First-principles data

orthorhombic MgPb2SSe2 (Imm2), (010) surface, 5.9 Å film / PBEsol / CBM depth below vacuum: 3.28 eV
tetragonal ScCo2BSi (I4mm), (100) surface, 5.4 Å film / PBEsol / work function Φ: 4.41 eV
InGa4P4As (R3m), neutral As-on-Ga antisite (site 4 of 4), 30-atom cell, from the pure elements / r2SCAN / formation energy E_f: 2.62 eV
D0a NbPt3 / r2SCAN+SOC / electronic density of states near the Fermi level (within about 0.4 eV): 0.561 states/eV per atom
tetragonal YScN2 (I4_1/amd), (110) surface, 9.9 Å film / HSEsol / computed band gap Eg: 1.64 eV
orthorhombic MnFe2Co (Pmm2), (110) surface, 5.7 Å film / HSE06 / electronic density of states near the Fermi level (within about 0.2 eV): 0.272 states/eV per atom / maximum local spin moment: 4.126 Bohr magnetons
CdVO3 (Pnma), (100) surface, 14.3 Å film / PBEsol+DMFT / largest screened d-shell local moment in the paramagnetic phase: 0.998 Bohr magnetons / max. instantaneous d moment: 1.579 Bohr magnetons
orthorhombic Ba2IrPdIn4 (Amm2) / PET-MAD-S 1.6 (machine-learned potential) / bulk modulus: 46 GPa
monoclinic TaIrO4 (C2/m), (100) surface, 11.9 Å film / OFR2 / E_vac − E_VBM: 6.17 eV
tetragonal FeIn2Se4 (I-42m), (101) surface, 15.4 Å film / MS-B86bl / E_vac − E_VBM: 5.20 eV
monoclinic Ta5Ru (C2/m) / PBEsol / volume per atom: 16.8 Å³/atom
Fe2Co3PdPt (Cm) / PBEsol / theoretical density: 11.57 g/cm^3 / average nearest-neighbour interatomic distance: 2.502 Å / unit cell dimension a: 8.128 Å / length of lattice vector b: 3.648 Å / lattice parameter c: 5.777 Å / angle β between the conventional lattice vectors a and c: 98.73 deg
orthorhombic ordered CdS0.25Se0.5Te0.25 (Amm2) / r2SCAN / volume per atom: 29.3 Å³/atom
orthorhombic La2RuFeSi4 (Amm2), (010) surface, 6.3 Å film / r2SCAN (remark: doubtful) / surface energy: 1.57 J/m2
In2AlN2As (Imm2), neutral N-on-As antisite, 30-atom cell, from the pure elements / PBEsol / formation energy E_f: -0.27 eV
delafossite AgAlO2 (R-3m), Nb substituting for Al, 1 in 13 / HSE06 / computed largest energy gap near the Fermi level: 2.108 eV / computed occupied-unoccupied gap: 0.169 eV [observed: undoped AgAlO2 (3-layer polytype, R-3m): band gap 3.2 eV (powder, diffuse reflectance)]
BeCdSe2 (Pmc21), (110) surface, 13.5 Å film / r2SCAN+D3(BJ)-ATM / computed minimum direct band gap: 2.353 eV
Nb3Cr (Fm-3m) / HSE06 / electronic density of states near the Fermi level (within about 0.2 eV): 1.039 states/eV per atom / average Fermi velocity: 5.512 10⁵ m/s
monoclinic Sn3Ge7Si2 (C2), neutral V_Sn defect (next to 3 Ge and 1 Sn), 36-atom cell, from the pure elements / optB88-vdW (remark: doubtful: it includes the strain energy of another functional's geometry) / formation energy E_f: 0.39 eV
rhombohedral Mg2BiN (R-3m), (11-20) surface, 6.6 Å film / r2SCAN / E_vac − E_VBM: 3.84 eV
Pd3Te, (110) slab, about 14 Å thick, with Pt for the outermost Pd / PBEsol (remark: doubtful: the cells may differ in a second way, such as a distortion that only some of them made, so their differences needn't come from the stated change) / average nearest-neighbour interatomic distance: 2.622 Å / distance between the outermost atomic planes: 12.74 Å / substituent–host NN distance in the slab: 2.678 Å
orthorhombic Sr2ZnSb2 (Cmc2_1) / PBEsol / GH: 20.61 GPa / VRH Young's modulus: 52.11 GPa / ν (Hill average): 0.264 / isotropic aggregate VP: 3.530 km s⁻¹ / speed of sound (shear waves, polycrystal): 1.999 km s⁻¹ / elastic-constant Debye temperature TD: 210.3 K [observed: Sr2ZnSb2 (P63/mmc): longitudinal speed of sound 3.767 km/s (polycrystal, 295 K, ultrasonic pulse), transverse speed of sound 2.174 km/s (polycrystal, 295 K, ultrasonic pulse), Debye temperature 227 K (polycrystal, from elastic constants, from room-temperature ultrasonic sound velocities)]
rhombohedral ordered Mg0.75Zn0.25O (R3m), N_O defect (site 1 of 8), 4.17% N / r2SCAN / unit cell dimension a: 2.966 Å / lattice parameter c: 59.62 Å / average distance from the impurity site to the 6 nearest atoms: 2.104 Å / relative change in volume per atom: 0.098 %
monoclinic RbPO3 (P2_1/c) / HSE06 / formation energy from the elements: -2.35 eV/atom [observed: formation enthalpy -1237 kJ/mol (298.15 K, National Bureau of Standards evaluation of decomposition pressures)]